DFT results

1. Ge2BiSb3Te8 (Cm, No. 8), -2.4% uniaxial strain parallel to [100]: HSE06@PBE (remark: doubtful: the k-points may have missed a band edge, or a crossing of bands) theoretical band gap 0.3 eV
2. ilmenite-type MnSnO3 (R-3), -1.5% biaxial strain in the (0001) plane: DFT-HSE06 theoretical band gap 2.2 eV
3. CaMg2Bi2 intermetallic (P-3m1, No. 164), -4.5% uniaxial strain parallel to [11-20]: GW (G0W0 from PBEsol) theoretical band gap 1.0 eV
4. MoW5 intermetallic (Cmmm, No. 65), at 3 GPa: DFT-PBE theoretical band gap 0.0 eV
5. GaAlN2 (P3m1), -2.4% biaxial strain in the (11-20) plane: PBE0@PBE theoretical band gap 4.8 eV
6. Cs2PbSe3 (cesium lead selenide) (C2/m, No. 12), at 6 GPa: HSE06@PBE theoretical band gap 0.6 eV
7. α-Si3N4 (P31c): B3LYP theoretical band gap 6.7 eV; vs measured: optical gap 5.6 eV (powder, diffuse reflectance edge)
8. Hf2ZrSi3O12 (P1, No. 1): mBJ theoretical band gap 5.9 eV
9. GaAl2P2Sb (P3m1, No. 156): DFT-HSE06 theoretical band gap 0.7 eV
10. LiZnN (lithium zinc nitride) (P-43m, No. 215): DFT (LDA) theoretical band gap 0.8 eV; vs measured: LiZnN (F-43m): band gap 1.98 eV (photoacoustic spectroscopy)
11. WMo2N3 (P-3m1): LAK theoretical band gap 0.0 eV
12. KNiPS4 (P4_2/mnm, No. 136), +3% biaxial strain parallel to (001): DFT-r2SCAN theoretical band gap 1.1 eV
13. Cd2GeSiN4 (Pc, No. 7), at the lattice parameters of Cd2SnSiN4: DFT-PBE theoretical band gap 0.7 eV
14. orthorhombic Bi2S3, at the lattice parameters of Bi2Se3: PBE+D3(BJ) theoretical band gap 1.4 eV; vs measured: unstrained Bi2S3 (Pnma): band gap 1.3 eV (direct)
15. wurtzite BeTe (P6_3mc, No. 186), -3.6% equibiaxial strain in (0001), other strain components zero: GW (G0W0 from LDA) theoretical band gap 2.7 eV; vs measured: unstrained BeTe (F-43m): band gap 2.8 eV
16. Na2AgNbO4 (sodium silver niobium oxide) (P-6m2, No. 187): DFT-PBE theoretical band gap 0.0 eV